r2SCAN+U predicts that Cu2Cr2O7 (copper(I) dichromate) [Fdd2] has a calculated smallest direct gap of 0.52 eV. HSE06 hybrid DFT predicts that Ca2InMoO6 [C2/m] has a calculated smallest direct gap of 1.69 eV. HSE06 hybrid DFT predicts that C2H8AgClN2O4 [P2_1/c] has a calculated smallest direct gap of 5.23 eV and a calculated band gap including spin-orbit coupling of 5.13 eV. HSE06 hybrid DFT predicts that Rb2In2Sb2O [C2/m] has a calculated smallest direct gap of 1.24 eV, a calculated band gap including spin-orbit coupling of 0.99 eV and a calculated SOC-corrected minimum direct gap of 1.15 eV. HSE06 hybrid DFT gives C22H18N4O2 [P-1] a calculated smallest direct gap of 2.46 eV and a calculated band gap including spin-orbit coupling of 2.43 eV. HSE06 hybrid DFT predicts that C3H7N3O4S [P21/c] has a calculated smallest direct gap of 6.31 eV and a calculated band gap including spin-orbit coupling of 6.31 eV. HSE06 hybrid DFT predicts that Mn2O3F [C2] has a calculated smallest direct gap of 0.52 eV. HSE06 hybrid DFT predicts that Ce(PO4)Cl [C2/m] has a calculated smallest direct gap of 2.24 eV, a calculated band gap including spin-orbit coupling of 2.12 eV and a calculated SOC-corrected minimum direct gap of 2.14 eV. GW (G0W0 from r2SCAN) predicts that HoBi2O4Cl [P4/mmm] (remark: 4f levels left out) has a calculated smallest direct gap of 3.11 eV, a VBM quasiparticle weight Z of 0.78, a quasi-particle pole strength at the conduction band bottom of 0.83, a calculated band gap including spin-orbit coupling of 2.74 eV and a calculated SOC-corrected minimum direct gap of 2.96 eV. r2SCAN meta-GGA predicts that Hg3O2Cl2 [P2_1/c] has a calculated smallest direct gap of 0.59 eV and a calculated band gap including spin-orbit coupling of 0.52 eV. HSE06 hybrid DFT gives Cs3NiF7 [P4/mbm] a calculated smallest direct gap of 2.77 eV and a calculated band gap including spin-orbit coupling of 2.76 eV. r2SCAN meta-GGA predicts that Sr2Ac3PaN6 [C2/m] has a calculated smallest direct gap of 0.84 eV and a calculated band gap including spin-orbit coupling of 0.62 eV. In the lab, Ag2S (P21/c) shows a band gap of 1.0 eV (diffuse reflectance spectroscopy) and a band gap of 1.1 eV (approximate). HSE06 hybrid DFT predicts that Ag2S (silver sulfide) [Cmcm] has a calculated smallest direct gap of 2.25 eV and a calculated band gap including spin-orbit coupling of 2.08 eV. HSE06 hybrid DFT predicts that Li3Zn2SbO6 [C2/m] has a calculated smallest direct gap of 4.71 eV, a calculated band gap including spin-orbit coupling of 4.55 eV and a calculated SOC-corrected minimum direct gap of 4.72 eV. HSE06 hybrid DFT predicts that hexagonal praseodymium hydroxide (remark: 4f levels left out) has a calculated smallest direct gap of 5.39 eV. HSE06 hybrid DFT gives Cs4AuBr3 [Cmmm] a calculated smallest direct gap of 4.10 eV, a calculated band gap including spin-orbit coupling of 3.92 eV and a calculated SOC-corrected minimum direct gap of 4.04 eV. HSE06 hybrid DFT gives (NH4)2PuCl6 [Fm-3m] a calculated smallest direct gap of 3.12 eV. HSE06 hybrid DFT predicts that LaMnF5 [C2/c] has a calculated smallest direct gap of 5.53 eV. HSE06 hybrid DFT predicts that Sc2TeSe2 [Immm] has a calculated smallest direct gap of 2.06 eV, a calculated band gap including spin-orbit coupling of 1.16 eV and a calculated SOC-corrected minimum direct gap of 1.94 eV. HSE06 hybrid DFT gives AgCuF6 [P312] a calculated smallest direct gap of 2.94 eV. HSE06 hybrid DFT gives C15H21NO2 [P-1] a calculated smallest direct gap of 5.62 eV and a calculated band gap including spin-orbit coupling of 5.62 eV. HSE06 hybrid DFT predicts that Na2TcI6 [R-3] has a calculated smallest direct gap of 1.86 eV. r2SCAN+rVV10 gives SrAg2GeS4 [Pmn2_1] a calculated smallest direct gap of 2.06 eV. Experiment gives MgTiNi2Sb2 (alloy, F-43m) a band gap of 0.22 eV (thermal activation of electrical conductivity). r2SCAN meta-GGA gives MgTiNi2Sb2 [I-42d] a calculated smallest direct gap of 0.44 eV and a calculated band gap including spin-orbit coupling of 0.44 eV. r2SCAN+rVV10 predicts that C10H9AgF3N3O3S [P-1] has a calculated smallest direct gap of 3.53 eV. HSE06 hybrid DFT predicts that Lu6IrO12 [R-3] has a calculated smallest direct gap of 2.00 eV. HSE06 hybrid DFT predicts that FeTiTe [F-43m] has a calculated smallest direct gap of 2.63 eV, a calculated band gap including spin-orbit coupling of 2.01 eV and a calculated SOC-corrected minimum direct gap of 2.61 eV. HSE06 hybrid DFT gives K6BaBr8 [Fm-3m] a calculated smallest direct gap of 5.76 eV, a calculated band gap including spin-orbit coupling of 5.58 eV and a calculated SOC-corrected minimum direct gap of 5.58 eV. HSE06 hybrid DFT gives C17H9Cl2NO3Zn [P-1] a calculated smallest direct gap of 2.39 eV and a calculated band gap including spin-orbit coupling of 2.23 eV. HSE06 hybrid DFT gives C7H7NO5U [P-1] a calculated smallest direct gap of 3.86 eV, a calculated band gap including spin-orbit coupling of 3.57 eV and a calculated SOC-corrected minimum direct gap of 3.57 eV. r2SCAN+rVV10 predicts that UH4I5 [I4] has a calculated smallest direct gap of 0.83 eV and a calculated band gap including spin-orbit coupling of 0.70 eV. HSE06 hybrid DFT gives CsLaTiO4 [P2_1/m] a calculated smallest direct gap of 5.81 eV and a calculated band gap including spin-orbit coupling of 5.77 eV.